{"formula": "FeSi", "sg": "Pm-3m", "case": "-2% biaxial strain in the (111) plane", "xc": "rev-vdW-DF2", "volume per atom [Å^3/atom]": 10}
{"formula": "cubic Li3Sb", "xc": "DFT-HSE06", "volume per atom [Å^3/atom]": 17, "measured": "volume 17.75 Å³/atom (diffraction)"}
{"formula": "BaMgSbF", "sg": "P4/nmm", "xc": "DFT-PBEsol", "volume per atom [Å^3/atom]": 25}
{"formula": "Sc4TiVPt6", "sg": "C2/m", "xc": "PET-OMat-S (machine-learned potential)", "volume per atom [Å^3/atom]": 17}
{"formula": "HfRuIrAl", "sg": "F-43m", "xc": "DFT-PBEsol", "volume per atom [Å^3/atom]": 15}
{"formula": "Pd4Zn2InSn", "sg": "P4/mmm", "xc": "GAM", "volume per atom [Å^3/atom]": 17}
{"formula": "GeSi3", "sg": "P3m1", "xc": "GFN1-xTB (tight binding)", "volume per atom [Å^3/atom]": 23}
{"formula": "KLaIn2I5Cl", "sg": "P1", "xc": "DFT-HSE06", "volume per atom [Å^3/atom]": 48}